## Li2CdSnS4 [Pmn21], -1.5% biaxial strain in the (010) plane
r2SCAN results
calculated smallest direct gap: 2.543 eV
experimental value: unstrained Li2CdSnS4 (orthorhombic, Pmn21): band gap 3.26 eV

## NaAgCl$_2$ [Amm2]
PBE+D4 results
electron effective mass m*: 0.31 m₀

## Mg$_3$Gd$_8$Co [P6$_3$mc]
PBE+U results
V/N: 29 A^3/atom

## GeTaCSn [P3m1]
SevenNet-l3i5 (machine-learned potential) results
V/N: 19 A^3/atom

## Co$_2$RuSi$_6$ [Immm]
MACE-MPA-0 (machine-learned potential) results
remark: doubtful: it relaxed to a cell whose proportions differ from the given one's by over 8%
V/N: 14 A^3/atom

## alpha-PbO2-type MgF$_2$
CHGNet 0.3.0 (machine-learned potential) results
G$_H$: 39.38 GPa
isotropic Young's modulus in the Voigt–Reuss–Hill (VRH) scheme: 102.2 GPa
ω$_{max}$(Γ) of the simulation cell: 468.8 cm-1
ν$_{VRH}$: 0.297
polycrystalline longitudinal sound velocity: 6.652 km/s
isotropic aggregate V$_S$: 3.572 km/s
experimental value: MgF2 (P42/mnm): shear modulus 54.7 GPa (298 K, ultrasonic pulse superposition), Poisson's ratio 0.271 (polycrystal, 293 K, hot pressed); MgF2 (rutile, P42/mnm): longitudinal speed of sound 7.4 km/s (polycrystal), transverse speed of sound 4.164 km/s (polycrystal, 298 K, ultrasonic pulse); MgF2 (tetragonal, P42/mnm): Young's modulus 138.5 GPa

## V$_2$PAsS$_6$ [Cm]
PBE+D3(BJ) results
net spin moment: 0.4 μB/atom

## Li7AgO4 [P-43m], on the lattice of NaLi7O4
rSCAN results
electron effective mass m*: 0.59 m₀

## CoCu [R$\bar{3}$m], -0.75% [11$\bar{2}$0] uniaxial strain
LDA results
net spin moment: 0.8 μB/atom

## PdS$_2$ [Pa$\bar{3}$], at the lattice parameters of PdSe$_2$
AM05 results
DOS within ~0.4 eV of E$_F$: 0.621 states/eV per atom

## HfTi2VO8 [Pmmm]
PBE results
spin polarisation near the Fermi level: 91.60 %
highest spin moment of any atom: 1.005 μ_B

## ordered Sn$_{0.5}$Si$_{0.5}$O$_2$ [C2/m]
SevenNet-l3i5 (machine-learned potential) results
formation energy per atom: -2.0 eV atom⁻¹

## BiSbI$_6$, 2D sheet
revPBE results
electron effective mass m*: 0.67 m₀

## TaNb$_2$N$_3$ [Cm], -1.5% (001) biaxial strain
PBE results
unit cell dimension a: 7.604 Å
cell length b: 2.913 Å
cell parameter along the c axis: 5.928 Å
crystallographic density D$_x$: 10.57 g cm⁻³
average distance from each atom to its closest neighbor: 2.202 Å
shortest N–neighbor distance in the first coordination shell: 2.199 Å

## Y4Se3 [R-3m]
PBE results
formation energy per atom: -1.5 eV atom⁻¹

## Li$_6$NBr$_3$ [I4/m]
PBE results
electron effective mass m*: 0.35 m₀

## gamma-CuTi-type TiAg, (001) in-plane biaxial strain of +1.5%, no out-of-plane cell relaxation
PBE results
remark: doubtful
mean Fermi velocity ⟨v$_F$⟩: 2.703 10⁵ m/s

## B2 LaMg
PBEsol+D3(BJ) results
formation energy per atom: -0.1 eV atom⁻¹
experimental value: formation enthalpy -5.7 kcal/mol (298 K)

## BaHI [P4/nmm], sheared by +1.12% between the [100] and [001] axes
PBE results
orientationally averaged effective hole mass (harmonic average): 0.703 m₀
strain energy per atom: 0.196 meV atom⁻¹
shear stress τ: 0.186 GPa

## TiNbN$_2$ [C2/m], +1.6% [100] uniaxial strain
PET-OMAD-S (machine-learned potential) results
V/N: 10 A^3/atom

## V3Hf2Ta3C8 [Pm]
r²SCAN+rVV10 results
remark: doubtful: it includes the strain energy of another functional's geometry
formation energy per atom: -0.7 eV atom⁻¹

## Gd$_2$SeP [R$\bar{3}$m], +1% (0001) biaxial strain
PBEsol results
unit cell dimension a: 4.059 Å
cell parameter along the c axis: 19.78 Å
crystallographic density D$_x$: 7.494 g cm⁻³
average distance from each atom to its closest neighbor: 2.835 Å
shortest Se–neighbor distance in the first coordination shell: 2.928 Å
longest center-to-vertex distance in the Se coordination polyhedron: 2.928 Å

## PtPd$_2$NiSi$_4$ [Pm], (100) in-plane biaxial strain of +2.4%, no out-of-plane cell relaxation
PBE results
remark: doubtful
strain energy per atom: 17.64 meV atom⁻¹

## HgO [P3221], +1.5% uniaxial strain along [1-100]
MACE-MPA-0+D3(BJ) (machine-learned potential) results
strain energy per atom: 0.554 meV atom⁻¹
uniaxial stress (tension positive): 0.699 GPa